## rhombohedral BiFeO3 (space group R3c), biaxially strained by +2% in the (11-20) plane, cell otherwise fixed
HSE06 hybrid DFT results
remark: doubtful
orientationally averaged effective hole mass (harmonic average): 1.847 mₑ

## W3MoS8 (tungsten molybdenum sulfide) (space group Imm2), at 2 GPa
rev-vdW-DF2 results
orientationally averaged effective hole mass (harmonic average): 0.647 mₑ

## Ag2ZnSiO4 (space group C2/m)
GAM results
orientationally averaged effective hole mass (harmonic average): 1.379 mₑ

## TlInCl6 (thallium indium chloride) (space group C2), biaxial ε∥ = -2.4%, (001) plane
rev-vdW-DF2 results
remark: doubtful
orientationally averaged effective hole mass (harmonic average): 2.212 mₑ

## HfZr3Si2C6 (space group P3m1)
DFT (PBEsol) results
orientationally averaged effective hole mass (harmonic average): 0.507 mₑ

## CdHg2S2Se (space group C2)
rev-vdW-DF2 results
orientationally averaged effective hole mass (harmonic average): 0.733 mₑ

## Sr3Al3Si2NbO14 (space group P321)
HSE06 hybrid DFT results
remark: doubtful
orientationally averaged effective hole mass (harmonic average): 2.677 mₑ

## C8H5ClN4 (space group P-1), biaxially strained by +1% in the (001) plane, cell otherwise fixed
r2SCAN+D3(BJ) results
remark: doubtful: a control may not isolate what it is meant to, or may not be quite as described
orientationally averaged effective hole mass (harmonic average): 2.191 mₑ

## β-cristobalite SiO2 (space group I-42d), +4.5% shear strain between [100] and [001]
GLLB-SC results
remark: doubtful
orientationally averaged effective hole mass (harmonic average): 2.192 mₑ

## La2Zr2O7 pyrochlore, biaxial ε∥ = +2%, (001) plane
DFT (PBEsol) results
orientationally averaged effective hole mass (harmonic average): 0.798 mₑ
strain energy: 10.20 meV atom⁻¹
mean biaxial stress (tension positive): 5.697 GPa

## KLaZrSnO6 (space group I-4), biaxial ε∥ = -1%, (110) plane
r2SCAN meta-GGA results
remark: doubtful
orientationally averaged effective hole mass (harmonic average): 1.723 mₑ

## 9R-BaGeO3
TPSS results
orientationally averaged effective hole mass (harmonic average): 1.839 mₑ

## Ga2BPAs2 (space group Imm2), biaxial ε∥ = +2%, (001) plane
DFT-LDA results
remark: doubtful: the gap is so narrow that the bands may be inverted
orientationally averaged effective hole mass (harmonic average): 0.169 mₑ

## SrRuO3 (strontium ruthenium oxide) (space group P2_1/m)
DFT (PBEsol) results
orientationally averaged effective hole mass (harmonic average): 1.491 mₑ
modulus of rigidity (Hill average): 71.63 GPa
VRH Young's modulus: 183.8 GPa
Poisson's ratio (Hill): 0.283
longitudinal acoustic velocity (polycrystalline average): 6.090 km s⁻¹
expt.: SrRuO3 (Pnma): shear modulus = 60.1 GPa (sound velocities), Young's modulus = 161 GPa (sound velocities), Poisson's ratio = 0.343 (polycrystal, 97% dense, ultrasonic pulse-echo), longitudinal speed of sound = 6.312 km/s (polycrystal, 295 K, experimental column of Table IV)

## MgZnO2 (magnesium zinc oxide) (space group I-42d), biaxially strained by +1.5% in the (001) plane, cell otherwise fixed
r2SCAN-L results
orientationally averaged effective hole mass (harmonic average): 1.040 mₑ

## Mo3WO12 (molybdenum tungsten oxide) (space group Cm), biaxial ε∥ = +3%, (001) plane
r2SCAN+rVV10 results
remark: doubtful
orientationally averaged effective hole mass (harmonic average): 2.048 mₑ